Calculated properties

Crystal, Space group, measured, Method, Remark, Result
defect chalcopyrite ZnGa2Se4, "I-4, No. 82", "band gap = 2.47 eV (powder, 295 K, diffuse reflectance)", HSE06 hybrid DFT, -, calculated band gap 2.6 eV
CsTiF5, "P4/m, No. 83", -, r2SCAN meta-GGA, without LO-TO splitting, highest zone-center phonon 619 cm-1
MgAgAs-type YAuPb, -, volume = 25.39 Å³/atom (diffraction), DFT (PBE), -, volume 27 Å³/atom
vuagnatite (CaAlSiO4(OH)), -, -, r2SCAN meta-GGA, without LO-TO splitting, highest zone-center phonon 2719 cm-1